Q: What does r²SCAN+rVV10 give for Sn$_{5}$Se$_{4}$ (space group P2$_{1}$/c)?
A: The magnetization M is 0.0 μB/atom.

Task: estimate the DFT-r2SCAN result for tysonite LaF$_{3}$ (space group P-3c1) (spin-paired calculation).
Answer: volume per atom 14 Å³/atom
Experiment gives LaF3 (P-3c1) a volume of 13.80 Å³/atom (diffraction).